First-principles data

MgS$_{4}$Y$_{2}$ (Pnma) / hybrid DFT (HSE06) / theoretical energy band gap: 3.51 eV; vs experimental value: MgS4Y2 (phase not stated): band gap 2.38 eV (monoclinic)
Ag$_{15}$Al$_{16}$CuS$_{24}$Se$_{8}$ (P1) / r2SCANh / theoretical energy band gap: 2.74 eV
monoclinic zinc molybdenum oxide / hybrid DFT (HSE06) / theoretical energy band gap: 3.54 eV; vs experimental value: band gap 3.17 eV (powder, diffuse reflectance)
Hg$_{3}$S$_{2}$Te (Cc) / DFT (r2SCAN) / theoretical energy band gap: 0.00 eV
ordered Ta$_{0.5}$Nb$_{0.5}$O$_{2}$ (Cmmm) / hybrid DFT (HSE06) / theoretical energy band gap: 0.00 eV
MoNbSi$_{4}$ (P2) / DFT (r2SCAN) / theoretical energy band gap: 0.00 eV
KZnAs (P63/mmc) / an optimally tuned hybrid with spin-orbit coupling / theoretical energy band gap: 1.38 eV
SiTe$_{4}$Zn$_{2}$ (I$\bar{4}$2m) / DD-r2SCANH with spin-orbit coupling / theoretical energy band gap: 1.87 eV
InBF$_{4}$ (indium(I) tetrafluoroborate) (Pnma) / r2SCAN+rVV10 / theoretical energy band gap: 4.51 eV
Mg$_{2}$P$_{2}$Zn (P3m1) / DFT (r2SCAN) / theoretical energy band gap: 1.37 eV
BiFO$_{3}$Zr (P$\bar{1}$) / hybrid DFT (HSE06) / theoretical energy band gap: 4.38 eV
1T-chromium disulfide / r2SCAN+rVV10 / theoretical energy band gap: 0.00 eV
GeO$_{6}$V$_{2}$ (P4$_{2}$/mnm) / hybrid DFT (HSE06) / theoretical energy band gap: 2.71 eV
Ba$_{5}$FO$_{12}$V$_{3}$ (P6$_{3}$/m) / hybrid DFT (HSE06) / theoretical energy band gap: 5.69 eV
SbAsSe3 (P21/c) / hybrid DFT (HSE06) / theoretical energy band gap: 1.71 eV
Ba$_{3}$MoN$_{3}$ (R$\bar{3}$) / hybrid DFT (HSE06) / theoretical energy band gap: 0.00 eV
BaGeSi3O9 (P-6c2) / an optimally tuned hybrid with spin-orbit coupling / theoretical energy band gap: 7.79 eV
pucherite (bismuth orthovanadate) / an optimally tuned hybrid with spin-orbit coupling / theoretical energy band gap: 3.68 eV
K$_{2}$O$_{3}$Pb$_{2}$ (I2$_{1}$3) / an optimally tuned hybrid with spin-orbit coupling / theoretical energy band gap: 2.09 eV
CsCl-type thallous iodide / hybrid DFT (HSE06) / theoretical energy band gap: 2.21 eV; vs experimental value: TlI (Cmcm): band gap 2.79 eV
PaOs3 (Pm-3m) / r2SCAN+rVV10 / theoretical energy band gap: 0.00 eV
orthorhombic zinc tin nitride (Pna2$_{1}$) / hybrid DFT (HSE06) / theoretical energy band gap: 1.34 eV
O$_{9}$Pr$_{2}$W$_{2}$ (P2$_{1}$/c) / hybrid DFT (HSE06) (remark: 4f levels left out) / theoretical energy band gap: 4.82 eV
GeIn$_{2}$N$_{4}$Zn (Pc) / hybrid DFT (HSE06) / theoretical energy band gap: 1.65 eV
C$_{3}$Si$_{28}$V (I$\bar{4}$3m) / B3LYP / theoretical energy band gap: 0.00 eV
K$_{2}$S$_{3}$Sn$_{2}$ (I2$_{1}$3) / G0W0 with spin-orbit coupling / theoretical energy band gap: 1.90 eV
MgAsS3 (C2/m) / hybrid DFT (HSE06) / theoretical energy band gap: 3.17 eV
BO$_{4}$V (I$\bar{4}$) / hybrid DFT (HSE06) / theoretical energy band gap: 4.55 eV
ZnAs$_{2}$ (zinc diarsenide) (P2$_{1}$/c) / hybrid DFT (HSE06) / theoretical energy band gap: 0.92 eV; vs experimental value: band gap 1.05 eV (monoclinic, exciton optical spectroscopy)
AgAsO$_{3}$ (R$\bar{3}$) / DD-r2SCANH with spin-orbit coupling / theoretical energy band gap: 2.97 eV
KVO$_{3}$ (potassium vanadium trioxide) (Pbcm) / hybrid DFT (HSE06) / theoretical energy band gap: 4.62 eV; vs experimental value: band gap 3.1 eV (powder, 295 K, diffuse reflectance)
Cd$_{24}$Hg$_{7}$PdTe$_{32}$ (Cmm2) / r2SCAN+rVV10 / theoretical energy band gap: 0.00 eV